delta3-molybdenum mononitride / PBEsol / mean atomic volume 9.8 Å³/atom; vs measured: volume = 10.01 Å³/atom (diffraction)
yttrium scandium aluminum nitride Y₂ScAlN₄ in I4/mmm / PBE / formation energy per atom -1.34 eV per atom